Computed values

Within rev-vdW-DF2, 1T-HfSe₂ (under uniaxial strain of +0.8% in the [11̄00] direction) (remark: without LO-TO splitting) is found to have a highest phonon wavenumber at q = 0 (without LO–TO splitting) of 222 cm^-1.
Hf₂Ge in I4/mcm ([001], [110] shear strain component = +3%) was studied in r2SCAN (remark: without LO-TO splitting), where its highest phonon wavenumber at q = 0 (without LO–TO splitting) equals 252 cm^-1.
Within PBEsol, In2BiSbS6 in Pmn21 (-0.75% biaxial strain in the (100) plane) (remark: without LO-TO splitting) is found to have a highest phonon wavenumber at q = 0 (without LO–TO splitting) of 315 cm^-1.
In₃BN₄ in P4̄3m was studied in MACE-MPA-0 (machine-learned potential) (remark: without LO-TO splitting), where its highest phonon wavenumber at q = 0 (without LO–TO splitting) equals 654 cm^-1.
NbAu₄ in I4/m (under uniaxial strain of -2.4% in the [001] direction) was studied in r2SCAN (remark: without LO-TO splitting), where its highest phonon wavenumber at q = 0 (without LO–TO splitting) equals 158 cm^-1.
YGaN₂ in P2/m was studied in HSE06 (remark: without LO-TO splitting), where its highest phonon wavenumber at q = 0 (without LO–TO splitting) equals 738 cm^-1.
Within LDA, CuI in F4̄3m (cell parameters taken from CuAt) (remark: without LO-TO splitting) is found to have a highest phonon wavenumber at q = 0 (without LO–TO splitting) of 112 cm^-1. When unstrained CuI (zinc blende (gamma), F-43m) is measured, the highest zone-centre phonon is 133.3 cm⁻¹ (single crystal, 10 K, first-order Raman scattering).
Within CHGNet 0.3.0 (machine-learned potential), Zr₂CSb in P6₃/mmc (remark: without LO-TO splitting) is found to have a highest phonon wavenumber at q = 0 (without LO–TO splitting) of 407 cm^-1.
Within HSE06, Zr₃ScAg₄ in I4mm (remark: without LO-TO splitting) is found to have a highest phonon wavenumber at q = 0 (without LO–TO splitting) of 237 cm^-1.
Within PBEsol, W₅Cr in P4/mmm (cell parameters taken from V₅Cr) (remark: without LO-TO splitting) is found to have a highest phonon wavenumber at q = 0 (without LO–TO splitting) of 374 cm^-1.
Nb₇V in I4/mmm was studied in PBEsol (remark: without LO-TO splitting), where its highest phonon wavenumber at q = 0 (without LO–TO splitting) equals 229 cm^-1.
Within HSE06, LaV₂Si₂C in P4/mmm (remark: without LO-TO splitting) is found to have a highest phonon wavenumber at q = 0 (without LO–TO splitting) of 610 cm^-1.
SnS₂ in I4/mmm was studied in r²SCAN+rVV10 (remark: without LO-TO splitting), where its highest phonon wavenumber at q = 0 (without LO–TO splitting) equals 233 cm^-1. When SnS2 (P-3m1) is measured, the highest zone-centre phonon is 339 cm⁻¹ (single crystal, room-temperature far-infrared reflectivity).
SnO₂ in Pbca (+1.5% biaxial strain in (001), no Poisson relaxation) was studied in SevenNet-l3i5 (machine-learned potential) (remark: without LO-TO splitting), where its highest phonon wavenumber at q = 0 (without LO–TO splitting) equals 628 cm^-1. In experiments on unstrained SnO2 (rutile, P42/mnm), the highest zone-centre phonon is 782 cm⁻¹ (single crystal, B2g).
Within HSE06, PtPd₂ in Cmcm (remark: without LO-TO splitting) is found to have a highest phonon wavenumber at q = 0 (without LO–TO splitting) of 217 cm^-1.
CsNaLiTaS₄ in I4̄ (under an applied pressure of 3 GPa) was studied in PBEsol (remark: without LO-TO splitting), where its highest phonon wavenumber at q = 0 (without LO–TO splitting) equals 440 cm^-1.